FeNi in P4/nmm, #129, biaxially strained by -2% in the (110) plane | WC | theoretical E_gap 0.00 eV
IrPt3Si4 in Pm, #6, [001] axis strained uniaxially by -1% | PBEsol | density of states within about 0.2 eV of the Fermi energy 0.222 states/eV per atom | E_strain 1.105 meV per atom | axial stress under uniaxial loading (tensile positive) -2.249 GPa
HfN2Nb in I41/amd, #141 | PBE | density of states within about 0.2 eV of the Fermi energy 0.451 states/eV per atom
As2In3Sb in P3m1, #156 | PBEsol (remark: doubtful: the k-mesh, or the interpolation on it, may be too coarse) | Hill-averaged shear modulus GH 20.94 GPa | polycrystalline Young's modulus (Hill) 55.14 GPa | elastic tensor component C11 79.74 GPa | elastic tensor component C12 40.72 GPa | isotropic Poisson ratio (VRH) 0.317 | theoretical Vickers hardness (Hv, empirical model) 3.162 GPa
BaPd2P2 in I4/mmm, started as C2/m | PBEsol | enthalpy of formation -0.85 eV atom⁻¹
BN in Fmm2, +2% uniaxial strain along [010] | HSE06@PBE | theoretical E_gap 4.73 eV [measured: unstrained BN (hexagonal, P63/mmc): band gap = 5.8 eV (direct)]
Na4RuIrO6 in C2 | PBE | largest on-site spin moment 1.590 Bohr magnetons
FeOSrTe in Cmcm, #63 | r2SCAN | net magnetization 0.96 μB per atom
lithium lanthanum tungstate in I-4, #82, biaxially strained by -3% in the (001) plane | PBEsol | E_strain 13.56 meV per atom | average of the two in-plane principal stresses (tension taken as positive) -5.510 GPa
wurtzite InN in P63mc | LDA (remark: doubtful) | elastic tensor component C44 48.68 GPa | isotropic Poisson ratio (VRH) 0.333 | theoretical Vickers hardness (Hv, empirical model) 8.270 GPa | vL (polycrystal) 5.561 km/s | aggregate shear-wave velocity VS 2.781 km/s | ΘD (elastic) 375.8 K [measured: Vickers hardness = 11.2 GPa, Debye temperature = 660 K (wurtzite, calorimetric, calorimetry); InN (P63mc): C44 = 55 GPa (film, grazing-incidence inelastic x-ray scattering)]
C2Ge3PbSi4 in R3m, #160 | GFN1-xTB (tight binding) | density of states within about 0.2 eV of the Fermi energy 0.222 states/eV per atom
ZnSnO2 in Imma | HSE06@PBE | theoretical E_gap 2.03 eV